Formula; Space group; Case; observed; Method; Remark; Result
NbW3S7Se; P3m1, #156; -; -; GFN1-xTB (tight binding); -; cell volume per atom 17 A^3/atom
γ-TiCu; P4/nmm, #129; under 20 GPa; TiCu (P4/nmm) at ambient pressure: volume = 14.22 Å³/atom (diffraction); GGA-PBEsol; -; cell volume per atom 12 A^3/atom
Ti4TeS3; P-6m2, #187; +4.5% shear deformation between [1-100] and [11-20]; -; GGA-PBE; -; "electronic density of states near the Fermi level (within about 0.2 eV) 0.607 states/eV per atom; energy difference ΔE with respect to the unstrained lattice 6.009 meV atom⁻¹; shear stress σs 2.663 GPa"
ScAs; Fm-3m, #225; lattice parameters set to ScS values; -; GGA-PBE; -; "mean nearest-neighbor separation 2.611 Å; ⟨dNN⟩ (As site, 6-fold coordination) 2.611 Å"
alpha-Si3N4; P31c; -1.5% biaxial strain in the (11-20) plane; "unstrained Si3N4 (α, P31c): density = 3.2 g/cm³ (300 K); unstrained Si3N4 (α, hexagonal, P31c): a = 7.8 Å"; GGA-PBEsol; -; "lattice constant a 7.708 Å; c lattice constant 5.551 Å; theoretical density 3.221 g/cm^3; mean nearest-neighbor separation 1.721 Å; distance from silicon to the closest atom in its first coordination shell 1.710 Å; longest Si bond length in the first coordination shell 1.747 Å"
MgZnO2; R-3m; -2% biaxial strain in the (0001) plane; -; WC; -; directional harmonic mean hole mass ⟨1/mh*⟩⁻¹ 1.046 mₑ
BaPbCuO3; Imm2; at 2.5 GPa; -; r²SCAN; -; electronic density of states near the Fermi level (within about 0.2 eV) 0.116 states/eV per atom
Ta2Cr3NbC6; Pmmm, #47; -0.75% uniaxial deformation along [010]; -; LDA; -; "electronic density of states near the Fermi level (within about 0.4 eV) 0.692 states/eV per atom; spin polarization around the Fermi energy 36.15 %; maximum spin magnetic moment on a single atom 1.598 μB"
Sr2BiTaO6; R-3, #148; ε_biax = +1% in the (0001) plane; -; optB88-vdW; -; cell volume per atom 15 A^3/atom
Mg2Zn5O7; R3m, #160; ε_biax = +1% in the (10-10) plane; -; GGA-PBEsol; -; "energy difference ΔE with respect to the unstrained lattice 1.287 meV atom⁻¹; direction-averaged in-plane stress σip (positive for tension) 1.866 GPa"
NbCrN2; P-6m2; -; -; MS2; -; formation energy from the elements -0.7 eV atom⁻¹
Ta3WMo4N4; P4mm, #99; ε_biax = -0.75% in the (001) plane; -; PET-MAD-S 1.6 (machine-learned potential); -; cell volume per atom 12 A^3/atom
Ge4SSe3; Pm, #6; -0.5% uniaxial deformation along [010]; -; GGA-PBE; doubtful; directional harmonic mean hole mass ⟨1/mh*⟩⁻¹ 0.602 mₑ
KNaNiF4; I4mm, #107; +2% axial strain along [110] at fixed cross-section; -; GGA-PBEsol; -; "maximum spin magnetic moment on a single atom 1.707 μB; energy difference ΔE with respect to the unstrained lattice 0.905 meV atom⁻¹; uniaxial tensile stress (negative in compression) 1.681 GPa"
GeF2; Pnma, #62; ε_biax = -1.5% in the (001) plane; -; LDA; -; conduction-band effective mass 1.00 mₑ
CsH2PO4; P21/m; -; -; LDA; doubtful; directional harmonic mean hole mass ⟨1/mh*⟩⁻¹ 5.138 mₑ
SrFe2HfO6; R3, #146; ε_biax = +1% in the (0001) plane; -; GGA-PBE; -; cell volume per atom 12 A^3/atom
Co2B; I4/mcm; +3% biaxial strain in the (001) plane; unstrained Co2B (I4/mcm): volume = 8.85 Å³/atom (diffraction); PET-OMat-S (machine-learned potential); -; cell volume per atom 9 A^3/atom
LiYSeTe; P3m1, #156; -; -; LAK; -; directional harmonic mean hole mass ⟨1/mh*⟩⁻¹ 0.418 mₑ
Pd5SiSn; R3m, #160; -; -; GGA-PBEsol; -; electronic density of states near the Fermi level (within about 0.2 eV) 0.506 states/eV per atom
TiNb2S4Se2; P-3m1; -; -; AM05; doubtful: it includes the strain energy of another functional's geometry; formation energy from the elements -1.1 eV atom⁻¹
cuprite-type Ag2O; -; -; -; GGA-PBEsol; doubtful; "elastic stiffness coefficient c11 89.53 GPa; elastic stiffness coefficient c12 87.27 GPa"
rock-salt TiN; Fm-3m; -; C44 = 163 GPa (cubic), Poisson's ratio = 0.25, longitudinal speed of sound = 9.4 km/s (Brillouin scattering), transverse speed of sound = 5.72 km/s (Brillouin scattering), Debye temperature = 636 K (rock-salt (B1)); r²SCAN; -; "elastic stiffness coefficient c44 178.7 GPa; Poisson's ratio (Hill) 0.224; polycrystalline longitudinal sound velocity 10.22 km/s; polycrystalline transverse sound velocity 6.097 km/s; elastic-constant Debye temperature TD 947.7 K"
half-Heusler TiCoSb; -; -3% equibiaxial strain in (111), other strain components zero; -; LAK; -; "energy difference ΔE with respect to the unstrained lattice 36.37 meV atom⁻¹; direction-averaged in-plane stress σip (positive for tension) -11.89 GPa"